cubic perovskite LaAlO3, ε_biax = +2.4% in the (111) plane, all other strains zero by HSE06@PBE -> calculated minimum direct energy gap 5.173 eV; vs observed: unstrained LaAlO3 (R-3c): band gap = 5.6 eV (single crystal, optical measurement)
marcasite-type FeP2 (space group Pnnm, no. 58) by DFT (r2SCAN) -> calculated minimum direct energy gap 0.925 eV
rhombohedral BaSrTi2O6 (barium strontium titanium oxide) (space group R3m, no. 160) by HSE03 -> calculated minimum direct energy gap 3.300 eV; vs observed: BaSrTi2O6 (alloy, Pm-3m): smallest direct gap = 3.96 eV (film, optical transmittance)
orthorhombic Pb2LaNbO6 (lead lanthanum niobium oxide) (space group Pmm2, no. 25), under uniaxial strain of -2% in the [001] direction by DFT-PBEsol -> calculated minimum direct energy gap 1.999 eV
Ga2AlAs3 (space group I-4m2), +3% uniaxial strain along [110] by HSE06@PBE -> calculated minimum direct energy gap 1.128 eV
monoclinic Mg2InAl3O8 (magnesium indium aluminum oxide) (space group Cm, no. 8), -2.4% biaxial strain parallel to (100) by HSE06@PBE -> calculated minimum direct energy gap 5.087 eV
tetragonal GeO2, relaxed from the rutile structure by GW (G0W0@PBE) -> calculated minimum direct energy gap 3.296 eV; vs observed: band gap = 4.68 eV (rutile, 10 K, optical absorption)
InScN2 (space group P3m1) by DFT (r2SCAN) -> calculated minimum direct energy gap 1.793 eV
hexagonal ZnTe (zinc telluride) (space group P6422, no. 181) by DFT (LDA) -> calculated minimum direct energy gap 0.532 eV; vs observed: ZnTe (F-43m): band gap = 2.26 eV
LaLuAl2O6 (space group P4/nbm) by HSE06@PBE -> calculated minimum direct energy gap 5.263 eV
AgCuS (space group Cmcm), -3.6% biaxial strain in the (010) plane by DFT (LDA) (remark: doubtful: it relaxed to a cell whose proportions differ from the given one's by over 8%) -> calculated minimum direct energy gap 0.434 eV; vs observed: unstrained AgCuS (room-temperature orthorhombic (beta), Cmc21): band gap = 0.9 eV (optical diffuse reflectance)
tetragonal CsKBrI (space group P4mm, no. 99), +1% biaxial strain parallel to (100) by DFT-PBEsol -> calculated minimum direct energy gap 3.945 eV
MoSeTe, ultrathin sheet by hybrid DFT (HSE06) -> calculated minimum direct energy gap 1.926 eV
TlGaPAs (space group Pmm2), -0.75% biaxial strain in the (001) plane by mBJ -> calculated minimum direct energy gap 0.249 eV
α-CsSnI3, +1.6% uniaxial deformation along [001], cell otherwise fixed by hybrid DFT (HSE06) -> calculated minimum direct energy gap 0.795 eV
rhombohedral In2GaAlS6 (indium gallium aluminum sulfide) (space group R3, no. 146) by PBE0@PBE -> calculated minimum direct energy gap 2.401 eV
MgGeN2 (space group P3m1) by PBE0@PBE -> calculated minimum direct energy gap 2.154 eV; vs observed: MgGeN2 (Pna21): band gap = 4.28 eV (film, optical transmittance)
BaS (space group F-43m) by DFT-PBE -> calculated minimum direct energy gap 3.416 eV; vs observed: BaS (NaCl type, Fm-3m): smallest direct gap = 3.94 eV (single crystal, 2 K, direct gap at X point)
tetragonal MgScGaC2 (magnesium scandium gallium carbide) (space group P-4m2, no. 115) by HSEsol (remark: doubtful: the step to a band edge, which was taken from another method's bands, may not hold here) -> calculated minimum direct energy gap 1.195 eV
trigonal GaB2N2P (space group P3m1, no. 156) by PBE0 -> calculated minimum direct energy gap 2.953 eV
monoclinic Cs3La3Si2Br4 (space group Cc, no. 9) by HSE06@PBE -> calculated minimum direct energy gap 1.200 eV
orthorhombic Ge2ZrSiO6 (space group Pmm2, no. 25), keeping the Ge2ZrTiO6 lattice by DFT-PBEsol -> calculated minimum direct energy gap 2.218 eV
BeZn2SSe2 (space group P3m1) by r2SCAN+D3(BJ) -> calculated minimum direct energy gap 2.534 eV
rock-salt MgS (space group Fm-3m, no. 225), ε_biax = +2.25% in the (111) plane, all other strains zero by GW (G0W0@PBE) -> calculated minimum direct energy gap 4.750 eV
trigonal SnPtS4 (tin platinum sulfide) (space group P3m1, no. 156), under uniaxial strain of -2.4% in the [11-20] direction by HSE06@PBE -> calculated minimum direct energy gap 2.148 eV
hexagonal Mo2SSe3 (space group P-6m2, no. 187), ε_biax = -1.5% in the (0001) plane, all other strains zero by HSE06@PBE -> calculated minimum direct energy gap 1.710 eV
trigonal Ga3AlSb4 (gallium aluminum antimonide) (space group P3m1, no. 156), applied [1-100]–[11-20] shear of +1.5% by revPBE (remark: doubtful: the gap is so narrow that the bands may be crossed or inverted) -> calculated minimum direct energy gap 0.116 eV
monoclinic Zn4Te3S (space group Cm, no. 8), under uniaxial strain of +1% in the [010] direction by HSE06@PBE -> calculated minimum direct energy gap 1.471 eV
Sn2CO6 (space group C222) by PBEsol+D3 -> calculated minimum direct energy gap 1.626 eV
cubic Na2Cd3S4 (sodium cadmium sulfide) (space group P-43m, no. 215) by DFT-PBEsol -> calculated minimum direct energy gap 1.347 eV
trigonal Zn2SeTe (space group P3m1, no. 156) by rSCAN -> calculated minimum direct energy gap 1.099 eV; vs observed: ZnSe0.5Te0.5 (alloy, F-43m): band gap = 2.3 eV
rhombohedral PbPtF6 (lead platinum fluoride) (space group R-3m, no. 166) by GW (G0W0@PBE) -> calculated minimum direct energy gap 4.819 eV